How well do first-principles methods describe Sn15Os3O14 (Cm)?

### Volume
| source | value | notes |
|---|---|---|
| r²SCAN | 17.12 Å³/atom | calculated |
| expt. | 16.86 Å³/atom | 293 K, diffraction |